Calculated properties

ordered Ta1.5Nb0.5Se5 (P4mm, tetragonal) by PBE => mean density of states in a window of roughly ±0.4 eV centred on E_F 0.521 states/eV per atom
Co1 Ir1 Ti1 (Imma, orthorhombic) by SevenNet-l3i5 (machine-learned potential) (remark: without LO-TO splitting) => maximum zone-center phonon frequency (no LO-TO splitting) 326 1/cm
InScN2 (P3m1) by LDA => ρ_calc 5.524 g/cm^3, mean distance to the closest neighbouring atom 2.089 Å, a 3.561 Å, lattice parameter c 10.28 Å, ⟨d_NN⟩ (Sc site, 4-fold coordination) 2.080 Å
ordered Si1.5Ge1.5N4 (Pm, monoclinic) by PBEsol => shortest Si nearest-neighbour distance 1.729 Å, longest Si bond length in the first coordination shell 1.777 Å
cristobalite-type BPO4 (I-4), -1.5% uniaxial strain along [110] by PBE => lowest Γ-point phonon frequency excluding acoustic modes (imaginary reported as negative) 219.5 1/cm, direction-averaged optical dielectric constant 2.606, zero-frequency electronic refractive index (directional average) 1.614 [lab value: unstrained BPO4 (high-cristobalite type, I-4): refractive index = 1.597 (at 589 nm, mean index); unstrained BPO4 (tetragonal I-4): electronic permittivity = 2.7 (single crystal, in the basal plane, 300 K, FTIR reflectivity)]
Na1 Nd1 S2 (R-3m, rhombohedral), -1% equibiaxial strain in (0001) by PBE => max. atomic spin moment m_s 3.013 μ_B, E_strain 1.526 meV per atom, average in-plane stress (σ_xx + σ_yy)/2 (tensile > 0) -1.009 GPa
Al1 Ta1 (P4/mmm, tetragonal), +2% uniaxial deformation along [001], cell otherwise fixed by PBEsol => E_strain 4.746 meV per atom, stress along the uniaxial loading direction (positive for tension) 4.839 GPa
ordered Zr0.5Ti0.5Si2 (Amm2, orthorhombic), +0.5% strain applied along the [010] axis by PBE => computed E_gap 0.00 eV